DFT results

Experimentally, unstrained CsI3Sn (Pnma) has a volume of 43.59 Å³/atom (300 K, diffraction). cubic CsI₃Sn (-0.8% equibiaxial strain in (111)) was studied in PBEsol, where its atomic volume equals 46 Å³ per atom.
Within PET-MAD-S 1.6 (machine-learned potential), GeO₈Si₃ in Cmmm (+1.5% equibiaxial strain in (010)) is found to have an atomic volume of 8 Å³ per atom.
Within PBE+D4, Al₂As₂BiIn₂Sb in Pmm2 is found to have an atomic volume of 29 Å³ per atom.
Within rSCAN, CHf₃N₂ in C2/m is found to have a calculated bandgap of 0.0 eV.